First-principles data

We ran HSE06 on ThCN (space group No. 12) and found that its ΔHf is -1.02 eV atom⁻¹.
When Sn3CdCa5 (space group No. 166) is calculated with PBEsol, the net magnetization is 0.00 μB/atom.
We ran r2SCAN on tetragonal LaVO4 (space group I41/amd) and found that its net magnetization is 0.00 μB/atom.
We ran r2SCAN+U on VK2F5 (space group No. 123) and found that its calculated direct band gap is 2.02 eV.
When Cd2Ba2P2Te (space group No. 166) is calculated with HSE06, the calculated energy band gap is 1.37 eV.
When Pd2ThO6 (space group P-31m) is calculated with r2SCAN+rVV10, the ΔHf is -1.70 eV atom⁻¹.
Measurements on Ga3Ti (I4/mmm) find a volume of 15.75 Å³/atom (diffraction). We ran PBE on D022-Ga3Ti (space group No. 139) and found that its cell volume per atom is 15.9 Å³ per atom.
When LiMnNiGe (space group F-43m) is calculated with PBE, the ΔHf is -0.16 eV atom⁻¹.